r2SCAN+rVV10 predicts that TlAg2TaS4 [Ama2] has a computed min. direct gap of 2.03 eV and a computed band gap with SOC of 1.81 eV.
r2SCAN predicts that Ge3O4 [Pbam] has an energy separation between the two highest valence bands of 0.05 eV.
r2SCAN predicts that Ti5NbFe6 [Immm] has an average Ti Bader charge of 1.22 e, an average Nb Bader charge of 0.70 e and an average Fe Bader charge of -1.13 e.
r2SCAN+rVV10 predicts that Cs2SeBr2F4 [I4/mmm] has an average atomic basin volume of cesium from Bader analysis of 35.8 Å^3, an average atomic basin volume of selenium from Bader analysis of 11.4 Å^3, an average atomic basin volume of bromine from Bader analysis of 34.2 Å^3 and an average atomic basin volume of fluorine from Bader analysis of 16.2 Å^3.
r2SCAN gives SrPd2Al9 [I41/amd] (remark: metallic, and in good metals electrons carry most of the heat) a K/G of 2.68, a speed of sound (longitudinal) of 5.66 km s⁻¹, a transverse elastic wave velocity v_t of 2.83 km s⁻¹, an average elastic wave velocity v_m of 3.17 km s⁻¹, a T_D of 365 K and a minimum phonon thermal conductivity of 0.94 W m-1 K-1.
r2SCAN gives Ag3BiF8 [P2] a DOS(E_F) (with SOC) of 0.06 per eV per atom.
r2SCAN predicts that ScPd4Ag [C2/m] has a ρ × λ (worst axis) of 24.9 ×10⁻¹⁶ Ω m².
r2SCAN predicts that W2Mo5Cr [P2/m] has an average W Bader charge of -0.19 e, an average Mo Bader charge of 0.00 e and an average Cr Bader charge of 0.36 e.
r2SCAN predicts that Ni2Pt6Ge [C2/m] has a Ge quadrupolar coupling magnitude of 38.9 MHz and a highest-frequency Ge NQR line of 6.14 MHz.
HSE06 predicts that Cs2TlRh3F12 [R-3m] has a computed bandgap of 2.87 eV.
r2SCAN+rVV10 gives B2 thulium antimonide a wavelength of the dip in reflectivity of 630 nm and a minimum reflectance of the dip of 25 %.
r2SCAN predicts that ScTiPd4 [Cmcm] has a σ_abs/V for a small spherical nanoparticle in water at λ = 400–700 nm of 11 μm²/μm³ and a σ_abs/V for a small spherical nanoparticle in water at λ = 700–1350 nm of 4.8 μm²/μm³.
HSE06 predicts that NaBaAs [P-62m] has a computed bandgap of 1.39 eV.
r2SCAN predicts that MgCoIr [Imma] has a σ_abs/V for a small spherical nanoparticle in water at λ = 400–700 nm of 14 μm²/μm³ and a σ_abs/V for a small spherical nanoparticle in water at λ = 700–1350 nm of 4.2 μm²/μm³.
r2SCAN predicts that SrPd9Ga3 [C2/m] has a ρ × λ (worst axis) of 18.4 ×10⁻¹⁶ Ω m².
r2SCAN predicts that CaLa2Si2 [P4/mbm] has an electron population outside the atomic regions per formula unit of 0.32.
r2SCAN+rVV10 predicts that Tl2BaNbCl8 [P2/m] has a formation energy of -1.77 eV per atom.
r2SCAN+U predicts that Ba2Y2CuPtO8 [Pnma] has a formation energy of -2.64 eV per atom.
r2SCAN gives Na3Sr(O2)4 [Fmmm] a CIE L* of 7, a redness (a*) of 5, a CIELAB b* of -15 and a colour coordinate C* (CIELAB) of 15.
r2SCAN predicts that PdGeSbO6 [C2/c] has an average Pd Bader charge of 1.42 e, an average Ge Bader charge of 2.53 e, an average Sb Bader charge of 3.06 e and an average O Bader charge of -1.17 e.
r2SCAN predicts that layered antiperovskite Li7O2Br3 has an energy separation between the two highest valence bands of 0.00 eV.
r2SCAN predicts that SrAgAs [P63/mmc] has a K/G of 1.58, a speed of sound (longitudinal) of 4.12 km s⁻¹, a transverse elastic wave velocity v_t of 2.42 km s⁻¹, an average elastic wave velocity v_m of 2.68 km s⁻¹, a T_D of 273 K and a minimum phonon thermal conductivity of 0.58 W m-1 K-1. When it is measured, the Debye temperature is 220 K (single crystal, calorimetric, low-temperature Cp/T fit with T^3 and T^5 terms).
r2SCAN gives PdPtZn6 [P4/mmm] a ρ × λ (worst axis) of 9.12 ×10⁻¹⁶ Ω m².
r2SCAN gives Zr4GeAs [P4/mcc] a volume of 19.9 Å³/atom.